Ti3Se4 (C2/m): calculated and measured properties

### Band gap
| source | value | notes |
|---|---|---|
| PBEsol | 0.00 eV | calculated |
| PBEsol+DMFT | 0.00 eV | calculated |
| HISS | 0.00 eV | calculated |
| HSE06 | 0.00 eV | calculated |
| OFR2 | 0.00 eV | calculated |
| optPBE-vdW | 0.00 eV | calculated |
| r2SCAN+rVV10 | 0.00 eV | calculated |
| EV93 | 0.00 eV | calculated |
| r2SCAN-L | 0.00 eV | calculated |
| r2SCAN | 0.00 eV | calculated |
| optB88-vdW | 0.00 eV | calculated |
| TM | 0.00 eV | calculated |
| vdW-DF-cx | 0.00 eV | calculated |
| experiment | 0 eV | metallic, no gap |